DFT results

Crystal  Symmetry  System  Method  Remark  Result  lab value
PbHgI4  C2/m  -  r2SCAN, averaged at 300 K  -  avg. m_h* 1.00 m0  -
RbWOCl5  P1  -  r2SCAN+rVV10  -  mass density 3.81 g/cm³; energy relative to the most stable decomposition products 10 meV per atom; atomisation energy per atom 3.97 eV/atom  -
bismuth orthotantalate (BiTaO4)  Cmc2_1  -  r2SCAN  -  mass density 9.04 g/cm³; atomisation energy per atom 6.01 eV/atom  BiTaO4 (phase not stated): density 9.149 g/cm³ (from XRD lattice parameters)
potassium tetrachloroborate (KBCl4)  Pnma  gap: G0W0  the Bethe-Salpeter equation (on r2SCAN's bands)  -  BSE-calculated electron–hole binding energy of the lowest-lying spin-singlet exciton 1.781 eV; E(first bright exciton) − E(S_1) 620 meV; splitting between the lowest singlet and the first non-dark singlet 3 meV; first bright exciton's total oscillator strength 0.39 per nm³; lowest bright exciton oscillator strength for optimally polarised light 1.2 per nm³; exciton singlet–triplet splitting 470.3 meV  -
BaNiS2  P4/nmm  -  r2SCAN  -  current spin polarization (I_maj − I_min)/(I_maj + I_min) 0.0 %; smallest principal plasma frequency 0.84 eV; maximum plasma frequency over all directions 1.70 eV; electron mean free path–resistivity product λρ_0 60.3 10⁻¹⁶ Ω m²; ρλ along the best axis 47.8 10⁻¹⁶ Ω m²; resistivity times electron mean free path along the axis where the product is largest 126.5 10⁻¹⁶ Ω m²  -
Ag2InS2I  Cmc21  -  r2SCAN+rVV10  -  formation energy per atom -0.45 eV/atom  -
hexagonal Laves phase MgIr2  -  -  r2SCAN  -  imaginary part of the interband dielectric function averaged over 800–2500 nm 35.2; spectrally averaged (700–1350 nm) volume-normalised absorption of a small nanosphere in water 3.3 μm² per μm³; spectrally averaged (400–700 nm) volume-normalised absorption of a small nanosphere in water 11.2 μm² per μm³  -
UCo3B2  P6/mmm  -  r2SCAN  -  volume 10.7 Å³ per atom  volume 10.89 Å³/atom (diffraction)
marcasite rhodium dinitride  -  -  r2SCAN  the magnetic order is undecided  maximum on-site magnetic moment 0.17 μB; saturation magnetisation μ_0M_s 0.11 T; absolute spin polarisation at the Fermi level 8 %; energy by which FM order is favored over the best competing order 2 meV per magnetic atom  -
K2ZnSnSe4  I-42m  -  r2SCAN  -  net magnetization 0.00 μB per atom  -
CaGe2O5  Pbam  -  r2SCAN  -  mass density 5.08 g/cm³; energy relative to the most stable decomposition products -12 meV per atom; atomisation energy per atom 5.29 eV/atom  CaGe2O5 (phase not stated): density 4.86 g/cm³
HgTl3  Pm-3m  -  r2SCAN  -  formation energy per atom 0.03 eV/atom  -
tarapacaite (dipotassium chromate)  -  -  r2SCAN  -  mass density 2.79 g/cm³; energy relative to the most stable decomposition products -171 meV per atom; atomisation energy per atom 4.51 eV/atom  density 2.732 g/cm³
Ba2AgS2Br2  I4/mmm  -  r2SCAN+rVV10  -  volume 29.1 Å³ per atom  -
Sr2SnSe4  Ama2  -  r2SCAN+rVV10  -  mass density 4.62 g/cm³; energy relative to the most stable decomposition products 81 meV per atom; atomisation energy per atom 4.07 eV/atom  -
ScCoP  Pnma  -  r2SCAN, from the Fermi surface  -  direction-averaged plasma frequency 1.68 eV  -